Q: What does GGA-PBEsol give for GeHfO₄ in Cmmm, orthorhombic?
A: The shear sound speed (polycrystalline) is 3.808 km/s and the elastic-constant Debye temperature TD is 569.6 K.

Task: estimate the r2SCAN+D3(BJ) result for Ca6GaN5 in P63/mcm (on the lattice of Sr6GaN5).
Answer: direction-averaged hole mass mh (harmonic mean) 2.811 m_0, GH 16.75 GPa, polycrystalline Young's modulus (Hill) 42.50 GPa, elastic stiffness constant C11 84.81 GPa and elastic stiffness constant C12 21.95 GPa

Q: What does GGA-PBE give for Cs2SnGeI6 in P4/m (-2% uniaxial strain along [001])?
A: The mean transverse strain ε_trans is 0.538 %.

Q: What does HSE06 hybrid DFT give for ordered AlAs₀.₄Sb₀.₆ in I-4m2, tetragonal?
A: The calculated Eg (direct) is 1.504 eV.

Task: estimate the GGA-PBE result for B2 MnPd (biaxially strained by +3% in the (110) plane).
Answer: density of electronic states g(E) within roughly 0.4 eV on either side of the Fermi level 0.571 states/eV per atom, highest spin magnetic moment among all atomic sites 3.944 μB, strain energy per atom 13.92 meV atom⁻¹ and mean biaxial stress (tension positive) 5.136 GPa
Measurements on unstrained MnPd (P4/mmm) find an ordered moment of 4.4 μB (for Mn, neutron diffraction).

Task: estimate the r2SCAN meta-GGA result for the lithium vanadium oxide Li₅V₆O₁₂ in P-1, triclinic.
Answer: highest spin magnetic moment among all atomic sites 1.810 μB

Q: What does revPBE give for a sheet of VS2 (+3% uniaxial strain in its plane, at right angles to a shortest lattice vector)?
A: The calculated E_gap is 0.00 eV.

Task: estimate the r2SCAN meta-GGA result for the zirconium tungsten carbide ZrWC₂ in P-6m2, hexagonal (biaxially strained by +2.4% in the (0001) plane).
Answer: cell volume per atom 12.3 Å³ per atom

Task: estimate the GGA-PBEsol result for the barium zirconium titanium oxide Ba₃ZrTi₂O₉ in P4mm, tetragonal (pressure: 15 GPa) (remark: doubtful).
Answer: direction-averaged hole mass mh (harmonic mean) 1.161 m_0

Task: estimate the GGA-PBEsol result for W2NiCuAl4 in P4/mmm (+1.6% biaxial strain in the (001) plane).
Answer: cell volume per atom 14.0 Å³ per atom

Task: estimate the GGA-PBEsol result for hcp Co in P6₃/mmc, hexagonal.
Answer: magnetization M 1.57 Bohr magnetons per atom
Experiment gives it a saturation moment per atom of 1.715 μB (single crystal, Magnetic balance from -183 degC up).

Q: What does PBE+D3(BJ) give for B₂NP in Cm, monoclinic?
A: The cell volume per atom is 9.6 Å³ per atom.

Q: What does GGA-PBEsol give for the magnesium zinc oxide MgZn₅O₆ in C222, orthorhombic (under uniaxial strain of +1.5% in the [001] direction)?
A: The a is 4.529 Å, the lattice parameter b is 13.59 Å, the c-axis lattice parameter is 4.627 Å, the density is 5.215 g/cm3, the nearest-neighbor distance averaged over all atoms is 1.973 Å and the minimum first-shell coordination distance d_min of Mg is 1.968 Å.

Q: What does mBJ give for ScGa3N4 in Pm?
A: The calculated Eg (direct) is 3.443 eV.

Task: estimate the SCAN result for CNZr₂ in R-3m, rhombohedral (remark: doubtful: it includes the strain energy of another functional's geometry).
Answer: formation energy -1.58 eV atom⁻¹

Task: estimate the HSE06 hybrid DFT result for Hf2ZrSSe5 in P3m1 (+1.6% biaxial strain in the (0001) plane, other dimensions held).
Answer: calculated E_gap 1.10 eV

Task: estimate the DFT-LDA result for alpha-GeTe in R3m, rhombohedral (+1.6% (11-20) biaxial strain, out-of-plane dimension fixed).
Answer: lowest ω_opt(Γ) (< 0 if imaginary) 86.31 1/cm

Q: What does EAM (force field) give for the W-Ta compound WTa₇ in P2/m, monoclinic?
A: The lowest ω_opt(Γ) (< 0 if imaginary) is 58.95 1/cm.

Task: estimate the GGA-PBE result for antiperovskite ClNa₃O (biaxially strained by -2% in the (001) plane).
Answer: calculated Eg (direct) 2.422 eV

Q: What does PBEsol0 give for ordered Ba₀.₅Sr₀.₅ZrO₃ in Pmm2, orthorhombic (under uniaxial strain of +3% in the [001] direction)?
A: The calculated Eg (direct) is 6.031 eV.

Q: What does PW91 give for the Rh-Pt-Al compound RhPtAl₂ in C2/m, monoclinic?
A: The cell volume per atom is 14.9 Å³ per atom.

Q: What does GGA-PBE give for wolframite NiO₄W (biaxially strained by -1.5% in the (001) plane)?
A: The highest spin magnetic moment among all atomic sites is 1.541 μB, the strain energy per atom is 4.559 meV atom⁻¹ and the mean biaxial stress (tension positive) is -4.229 GPa.
In the lab, NiO4W (P2/c) shows an ordered moment of 2.25 μB (for Ni, by neutron diffraction, on a single crystal).

Q: What does r2SCAN meta-GGA give for ordered Ta₀.₂Nb₀.₈N in Cm, monoclinic (under uniaxial strain of -3% in the [001] direction)?
A: The maximum distance from N to its first-shell neighbors is 2.252 Å and the mean transverse strain ε_trans is 0.694 %.

Q: What does r2SCAN+rVV10 give for trigonal Se in P3221 (-3.6% biaxial strain in the (0001) plane) (remark: doubtful: it relaxed to a cell whose proportions differ from the given one's by over 8%; without LO-TO splitting)?
A: The highest Γ-point phonon frequency is 218 1/cm.
As measured, unstrained Se (trigonal, P3121) has a highest zone-centre phonon of 237 cm⁻¹ (A1 Raman).